Volume: calculated and measured

NdPS4 (I41/acd)
- lab: 23.57 Å³/atom (diffraction)
- calculated, DFT-r2SCAN: 24.31 Å³/atom

RbMnF4·H2O (C2/c)
- lab: 12.57 Å³/atom (diffraction)
- lab: 12.56 Å³/atom (diffraction)
- calculated, r²SCAN+U: 12.69 Å³/atom

BaSi2 (P6/mmm)
- lab: 26.87 Å³/atom (diffraction)
- calculated, DFT-PBE: 25.61 Å³/atom
- calculated, DFT (LDA): 23.75 Å³/atom
- calculated, DFT-r2SCAN: 25.04 Å³/atom

stillwellite-type SrBPO5
- lab: 11.75 Å³/atom (diffraction)
- calculated, DFT-HSE06: 11.66 Å³/atom
- calculated, DFT-PBEsol: 11.55 Å³/atom
- calculated, DFT (LDA): 11.17 Å³/atom